{"formula": "CsCl-type CsI", "sg": "Pm-3m", "lab value": "band gap = 6.2 eV", "xc": "an optimally tuned hybrid with spin-orbit coupling", "theoretical energy band gap [eV]": 6.16}
{"formula": "SnGeSiS6", "sg": "P-1", "xc": "r²SCAN+rVV10", "theoretical energy band gap [eV]": 1.55}
{"formula": "Mg5CBi2", "sg": "Pnma", "xc": "PET-OMat, harmonic, on a structure that the potential relaxed and DFT didn't", "lowest Γ-point optical phonon frequency from a machine-learned potential (negative if imaginary) [cm^-1]": 13, "MLIP highest zone-center phonon frequency without the non-analytical correction [cm^-1]": 567, "lowest cell-doubling zone-boundary phonon frequency (MLIP, imaginary modes shown as negative) [cm^-1]": 13, "imaginary soft-mode frequency from an ML potential (most negative value, 0 if none) [cm^-1]": 0, "highest phonon frequency from a machine-learned interatomic potential [cm^-1]": 569, "first moment of the normalised phonon DOS from a machine-learned potential [cm^-1]": 200}
{"formula": "Ta2TiO7", "sg": "I-4m2", "xc": "r²SCAN+rVV10", "theoretical lowest direct bandgap [eV]": 2.87}
{"formula": "Sr3Nb5O15", "sg": "P4/mbm", "xc": "r²SCAN", "volume per atom [Å3/atom]": 13.3}
{"formula": "V2O3 (vanadium sesquioxide)", "sg": "P-1", "xc": "r²SCAN+U", "magnetic moment [μB per atom]": 0.00}
{"formula": "Cr2Mg2S5", "sg": "C2/m", "xc": "r²SCAN+rVV10", "ρ [g/cm3]": 3.24, "energy of cohesion [eV atom⁻¹]": 4.27}
{"formula": "NbCrYO6", "sg": "P4/nmm", "xc": "r²SCAN+U", "ρ [g/cm3]": 5.04, "ΔE vs. competing phases [meV atom⁻¹]": 334, "D(EF) [per eV per atom]": 0.14}
{"formula": "InTbS3", "sg": "Cmcm", "case": "nonmagnetic calculation", "xc": "r²SCAN+rVV10", "formation energy per atom [eV atom⁻¹]": -1.61}
{"formula": "MoNi2S5", "sg": "Pmn2_1", "xc": "r²SCAN+rVV10", "remark": "the magnetic order is undecided", "largest local moment [μ_B]": 1.20, "volume magnetization μ0M [T]": 0.00, "absolute spin polarisation at the Fermi level [%]": 0.00}
{"formula": "Al2CoMn", "sg": "P4/mmm", "xc": "r²SCAN", "ρ [g/cm3]": 5.63, "ΔE vs. competing phases [meV atom⁻¹]": 20, "energy of cohesion [eV atom⁻¹]": 4.19, "D(EF) [per eV per atom]": 0.33}
{"formula": "TaRuBiO7", "sg": "Imma", "xc": "r²SCAN+rVV10", "volume per atom [Å3/atom]": 14.1}
{"formula": "NiBiY2O6", "sg": "P1", "xc": "r²SCAN+U+rVV10", "remark": "the magnetic order is undecided", "largest local moment [μ_B]": 1.69, "magnetic energy difference ΔE = E_other − EFM (lowest-energy other order) [meV per magnetic atom]": -1}
{"formula": "Sc2MgFe", "sg": "I4/mmm", "xc": "r²SCAN", "volume per atom [Å3/atom]": 19.9}
{"formula": "Nb3CrSb8", "sg": "Pm", "xc": "r²SCAN", "bulk modulus B [GPa]": 85}
{"formula": "β-manganese monoboride", "case": "double counting: fixed, bands: r2scan, kelvin: 600", "lab value": "MnB (Pnma): band gap = 0 eV (a metal, no gap)", "xc": "r²SCAN+DMFT at 600 K with a fixed double counting, paramagnetic", "DMFT gap in the paramagnetic phase [eV]": 0.0, "DMFT persistent local moment [μ_B]": 1.10, "instantaneous on-site magnetic moment m_inst (DMFT) [μ_B]": 2.17}